Simulation summary

GGA-PBEsol predicts that Mn3Co3Sn2 [P-4m2] (-2.4% biaxial strain in the (001) plane, other dimensions held) has a net magnetic moment of 1.35 μB/atom.

rVV10 predicts that MoSe3 [P21/m] (remark: without LO-TO splitting) has a highest zone-center phonon frequency of 350 cm-1.

DFT-LDA predicts that Pb3F5Br [Cmc2_1] (at 4.5 GPa) has a computed smallest direct gap of 3.561 eV.

PBE+rVV10L predicts that a nanosheet of ordered MoS0.5Se1.5 (+2% uniaxial strain in its plane, at right angles to a shortest lattice vector) (remark: doubtful) has an electron affinity of 3.89 eV.

r2SCAN+D3(BJ) gives Cs3AuTe [P6_3/mmc] (at 4 GPa) a volume of 45.1 Å³/atom.

SevenNet-l3i5 (machine-learned potential) predicts that In2GaAlP4 [P-4m2] has a formation energy of -0.38 eV/atom.

HSE06@PBE gives B6N5P [Cm] a computed smallest direct gap of 3.119 eV.

SCAN predicts that NaNbO2S [P4/mmm] (at 20 GPa) has a mean electron effective mass of 0.25 m_e.

r²SCAN gives WCo3 [Pmmm] (spins ferromagnetic) a density of states within about 0.4 eV of the Fermi level of 0.873 states/eV per atom, a spin polarisation near the Fermi level of -27.36 % and a largest spin moment on one atom of 1.782 μB.

revPBE+SOC predicts that bcc indium metal (-2% uniaxial strain along [111]) has a density of states within about 0.2 eV of the Fermi level of 0.471 states/eV per atom and a mean Fermi velocity of 14.43 10⁵ m/s.

SCAN predicts that LaPtSn [F-43m] (on the lattice of ThPtSn) has a density of states within about 0.2 eV of the Fermi level of 1.863 states/eV per atom and a mean Fermi velocity of 1.729 10⁵ m/s.

GGA-PBE predicts that TaIr3O8 [Cmmm] (-1.5% uniaxial strain along [001]) has a volume of 11.3 Å³/atom.

r²SCAN predicts that PbBiInTe4 [I-4m2] has a density of 6.952 g/cm³, a mean distance to the nearest neighbour of 3.014 Å, a lattice constant a of 6.325 Å, a lattice constant c of 12.44 Å and a mean distance from the In site to its 6 nearest neighbours of 3.079 Å.

GGA-PBE predicts that cubic diamond (carbon) (-2% uniaxial strain along [001]) has a density of 3.560 g/cm³, a mean distance to the nearest neighbour of 1.538 Å, a shortest distance from C to its first shell of neighbours of 1.538 Å, a longest distance from C to its first shell of neighbours of 1.538 Å and a mean transverse strain of 0.235 %. When unstrained C (diamond, Fd-3m) is measured, the density is 3.52 g/cm³ (300 K).

r²SCAN predicts that MgPbSn [Fmmm] has a density of states within about 0.2 eV of the Fermi level of 0.462 states/eV per atom.

MACE-MPA-0 (machine-learned potential) gives CuPt-ordered InGaP2 [R3m] a lowest optical phonon at the zone centre (negative if imaginary) of 67.76 cm⁻¹.

PBE+D3(BJ) predicts that β-gallium(II) selenide [P6_3/mmc] (-1% biaxial strain in the (0001) plane) (remark: doubtful) has a static dielectric constant of 10.0. In experiments on unstrained GaSe (hexagonal, P63/mmc), the static permittivity is 6.18 (along c).

DFT-LDA predicts that tin monocarbide [P6_3mc] has a hole mass (harmonic mean over directions) of 0.249 m_e.

GGA-PBEsol predicts that Ni4Bi3Sb [P-6m2] (-3% uniaxial strain along [1-100]) has a lattice constant a of 3.969 Å, a lattice constant c of 10.48 Å, a density of 11.21 g/cm³, a mean distance to the nearest neighbour of 2.602 Å, a shortest distance from Sb to its first shell of neighbours of 2.606 Å and a longest distance from Sb to its first shell of neighbours of 2.635 Å.

GGA-PBE predicts that ordered Ba0.5Sr0.5TiO3 [P4/mmm] (-1.5% uniaxial strain along [001]) (remark: without LO-TO splitting) has a highest zone-center phonon frequency of 727 cm-1.

GGA-PBEsol predicts that AgBeAs [P63/mmc] (remark: doubtful) has an elastic constant C44 of 22.39 GPa, a Poisson's ratio (Hill average) of 0.395, a longitudinal speed of sound in a polycrystal of 4.615 km/s, a transverse speed of sound in a polycrystal of 1.925 km/s and an elastic Debye temperature of 258.5 K.

GGA-PBE gives MgCdZnO3 [P3m1] a lattice constant a of 3.363 Å, a lattice constant c of 8.419 Å, a density of 5.036 g/cm³, a mean distance to the nearest neighbour of 2.020 Å, a shortest distance from Cd to its first shell of neighbours of 2.181 Å and a longest distance from Cd to its first shell of neighbours of 2.232 Å.

SevenNet-l3i5 (machine-learned potential) predicts that ordered Hf0.25Zr0.5Ti0.25O2 [P-42m] has a volume of 11.2 Å³/atom.

GGA-PBE predicts that RuNiCo [P3m1] has a computed band gap of 0.00 eV.

PET-OMAD-S+D3(BJ) (machine-learned potential) predicts that silicon dioxide [P3_121] (at 5 GPa) has a volume of 11.1 Å³/atom. As measured, SiO2 (P3121) at ambient pressure has a volume of 12.58 Å³/atom (diffraction).

GGA-PBEsol gives BaZrSi2 [Amm2] a density of 4.749 g/cm³, a mean distance to the nearest neighbour of 2.719 Å, a lattice constant a of 3.724 Å, a lattice constant b of 4.029 Å, a lattice constant c of 13.27 Å and a mean distance from the Ba site to its 5 nearest neighbours of 3.256 Å.

BLYP predicts that MnSnCl6 [R3] (+3% biaxial strain in the (0001) plane, other dimensions held) has a largest spin moment on one atom of 4.340 μB.

GGA-PBE predicts that ordered Ga0.25Al0.75As0.75Sb0.25 [Ima2] has a hole mass (harmonic mean over directions) of 0.192 m_e.

r²SCAN predicts that CaAl2HfO6 [R32] has a volume of 9.8 Å³/atom.

MACE-MPA-0 (machine-learned potential) predicts that GeVCSn [P3m1] (remark: without LO-TO splitting) has a highest zone-center phonon frequency of 598 cm-1.

DFT-LDA predicts that Sn4C3Ge [R3m] (+0.8% biaxial strain in the (0001) plane) (remark: doubtful) has an energy relative to the unstrained cell of 1.047 meV/atom.

r²SCAN gives Cs2Fe2O3 [I2_13] a largest spin moment on one atom of 3.460 μB.